Computed values

H8P2ClF (F-43m) by vdW-DF3-opt1 (remark: doubtful) => reciprocal of the direction-averaged inverse hole effective mass 1.343 mₑ
ordered Sn0.75Ge0.25O2 (Pmmm), (010) in-plane biaxial strain of -1% by mBJ => reciprocal of the direction-averaged inverse hole effective mass 1.963 mₑ
Zn4PbMgTe6 (P3m1) by DFT (PBEsol) => reciprocal of the direction-averaged inverse hole effective mass 0.357 mₑ
Sr2V2O7 (distrontium divanadate) (Cmcm) by DFT (PBEsol) (remark: doubtful) => reciprocal of the direction-averaged inverse hole effective mass 1.650 mₑ
WMo3Zr2O16 (P1), (001) in-plane biaxial strain of +1%, no out-of-plane cell relaxation by DFT (r2SCAN) (remark: doubtful) => reciprocal of the direction-averaged inverse hole effective mass 2.163 mₑ
C4Cl6Ge2O4Ru (P21/c), at 3 GPa by r2SCAN+rVV10 (remark: doubtful) => reciprocal of the direction-averaged inverse hole effective mass 3.147 mₑ
Co4Sb4SeS3 (R3) by DFT (PBEsol) (remark: doubtful) => reciprocal of the direction-averaged inverse hole effective mass 0.451 mₑ
Na4ZnAs2 (R-3m) by DFT (PBEsol) => reciprocal of the direction-averaged inverse hole effective mass 0.661 mₑ
Mg2Zn3Se3Te2 (Cm) by DFT (PBEsol) (remark: doubtful) => reciprocal of the direction-averaged inverse hole effective mass 0.298 mₑ
Ti2ZrBa3O9 (Pmm2), (010) in-plane biaxial strain of +3%, no out-of-plane cell relaxation by DFT (r2SCAN) (remark: doubtful) => reciprocal of the direction-averaged inverse hole effective mass 1.448 mₑ
beta-acetonitrile (methyl cyanide) (Cmc2_1), at 6 GPa by r2SCAN+D3(BJ) => reciprocal of the direction-averaged inverse hole effective mass 1.191 mₑ
SiCl3At (Pmn2_1), lattice fixed to that of SiBr3At by mTASK (remark: doubtful) => reciprocal of the direction-averaged inverse hole effective mass 5.973 mₑ
Al2InAs3 (Cc) by DFT (PBEsol) => reciprocal of the direction-averaged inverse hole effective mass 0.171 mₑ, optical transition energy (median) 3.951 eV
SnIn2SrO6 (R-3) by DFT-LDA (remark: doubtful) => reciprocal of the direction-averaged inverse hole effective mass 2.219 mₑ
CF3I (Cmce), at 0.5 GPa by DFT-LDA => reciprocal of the direction-averaged inverse hole effective mass 1.591 mₑ
AsS (C2/c), at 3 GPa by rMS-RPBEl => reciprocal of the direction-averaged inverse hole effective mass 0.695 mₑ
GaAl5P5As (Pmm2), +2.25% shear deformation between [001] and [010] by DFT (r2SCAN) => reciprocal of the direction-averaged inverse hole effective mass 0.346 mₑ, energy relative to the unstrained structure 2.169 meV atom⁻¹, shearing stress 1.480 GPa
LaYbSe2S (Cmc21), +1.5% uniaxial strain along [010] by DFT (PBEsol) (remark: 4f levels left out) => reciprocal of the direction-averaged inverse hole effective mass 0.482 mₑ, energy relative to the unstrained structure 0.906 meV atom⁻¹, uniaxial stress σ (positive in tension) 0.818 GPa
Lu2Sr3O5Te (P4/mmm) by SCAN => reciprocal of the direction-averaged inverse hole effective mass 0.709 mₑ
C7H8S (P21), +2.4% biaxial strain in the (010) plane by EV93 => reciprocal of the direction-averaged inverse hole effective mass 5.787 mₑ
Al2Ga2Lu3N7 (R3m) by BEEF-vdW => reciprocal of the direction-averaged inverse hole effective mass 0.413 mₑ
Mo2HfSe8 (P-3m1) by r2SCAN+D3(BJ) => reciprocal of the direction-averaged inverse hole effective mass 0.500 mₑ
C3H12GaN (R3m) by r2SCAN+D3(BJ) => reciprocal of the direction-averaged inverse hole effective mass 2.062 mₑ
ordered Cd0.6Mg0.4Te (R3m) by WC => reciprocal of the direction-averaged inverse hole effective mass 0.254 mₑ
AgScSe2 (P-3m1), (10-10) in-plane biaxial strain of +0.75% by AM05 => reciprocal of the direction-averaged inverse hole effective mass 0.258 mₑ, energy relative to the unstrained structure 0.807 meV atom⁻¹, average in-plane normal stress (+ tensile, − compressive) 0.815 GPa
PbBa4O5 (I4), lattice fixed to that of Sr4PbO5 by DFT (r2SCAN) (remark: doubtful) => reciprocal of the direction-averaged inverse hole effective mass 1.064 mₑ
RhPbRbF6 (F-43m), at 6 GPa by DFT (r2SCAN) (remark: doubtful) => reciprocal of the direction-averaged inverse hole effective mass 4.822 mₑ
wurtzite CdTe (P63mc) by DFT-LDA => reciprocal of the direction-averaged inverse hole effective mass 0.159 mₑ; vs experiment: CdTe (F-43m): hole mass 0.72 mₑ (of the heavy hole)
BaO (barium monoxide) (Pm-3m), lattice fixed to that of SrO by AK13 => reciprocal of the direction-averaged inverse hole effective mass 0.997 mₑ
AuCuCs2I6 (I4/mmm) by DFT (r2SCAN) => reciprocal of the direction-averaged inverse hole effective mass 0.387 mₑ
AlGa2PAs2 (P3m1), at 3 GPa by mTASK => reciprocal of the direction-averaged inverse hole effective mass 0.231 mₑ
Al3Ga3In2Sb8 (P3m1) by DFT (r2SCAN) (remark: doubtful: the gap is so narrow that the bands may be inverted) => reciprocal of the direction-averaged inverse hole effective mass 0.104 mₑ